compound	symmetry	functional	calculated energy band gap [eV]	observed
orthorhombic Sr₃Zr₂O₇	Cmcm	DFT-r2SCAN	4.1	-
Rb2SiCl6	Fm-3m	DFT-HSE06	4.4	-
monoclinic Li₄P₂O₈·4H₂O	P2₁/c	r2SCAN+rVV10	4.6	-
orthorhombic barium zinc oxysulfide	Cmcm	DFT-HSE06	3.4	band gap = 3.9 eV (powder, diffuse reflectance)
monoclinic CsLiZnO₂	C2/c	DFT-r2SCAN	3.4	-
hexagonal Ca₅P₃H	P6₃/mcm	DFT-HSE06	1.3	-
C2S7Cl6	P-1	DFT-HSE06	3.9	-
TiTa2C3	Immm	DFT-r2SCAN	0.0	-
chalcopyrite cadmium silicon arsenide	I4̄2d	DD-r2SCANH with spin-orbit coupling	1.5	band gap = 1.6 eV
RuP3	P-1	DFT-HSE06	1.9	-
triclinic nickel metavanadate	-	r2SCAN+U	2.2	-
orthorhombic Cu₂CdSiTeS₃	Pmn2₁	DFT-HSE06	1.6	-